## (110)-oriented zirconium orthosilicate surface (F-43m, no. 216), film thickness 11.7 Å
PBE+D2 results
valence band maximum below the vacuum level: 5.53 eV

## (100)-oriented Pt2GeSi surface (Pmn2_1, no. 31), film thickness 7.3 Å
DFT-PBEsol results
WF: 4.70 eV

## Hf2SSeTe2 (Cm, no. 8), neutral Te self-interstitial (Te_i), 36-atom supercell
PBE+D3(BJ) results
near-Fermi-level density of states (DOS, window half-width ≈ 0.4 eV): 0.185 states/eV per atom

## InS (P63/mmc), sheet, 4 layers
DFT (LDA) results
valence band maximum below the vacuum level: 6.09 eV

## FeCSe3 (R-3c, no. 167), Sb on the C site (SbC), substitution level 1/6
DFT-PBEsol results
substitution energy E_sub: -1.02 eV

## Pd2Sb2TeSe (P2_1, no. 4)
DFT-PBEsol results
computed VBM–CBM gap: 0.00 eV

## BiSbTe3 (R3m, no. 160), nanosheet, 1 ML
DFT (LDA) results
valence band maximum below the vacuum level: 5.35 eV

## (11-20)-oriented InGaPAs surface (R3m, no. 160), film thickness 6.2 Å
DFT-PBE results
E_vac − E_CBM: 4.57 eV

## HfTiO4 (P-421m)
LAK results
computed VBM–CBM gap: 2.74 eV
experiment: HfTiO4 (orthorhombic, Pbcn): optical gap = 3.42 eV (nanostructure, nanocrystalline sputtered film, allowed indirect transition, optical transmission)

## MgCd5 (P-62m, no. 189)
PBE+D3(BJ) results
near-Fermi-level density of states (DOS, window half-width ≈ 0.4 eV): 0.264 states/eV per atom

## CdZnSSe (Pmc2_1, no. 26)
DFT (r2SCAN) results
computed VBM–CBM gap: 1.51 eV
experiment: Cd0.5Zn0.5S0.5Se0.5 (wurtzite, P63mc): band gap = 2.45 eV (film, 300 K, optical transmission)

## (010)-oriented SnGeO4 surface (Cmmm, no. 65), film thickness 13.3 Å
vdW-DF2 results
E_vac − E_CBM: 7.02 eV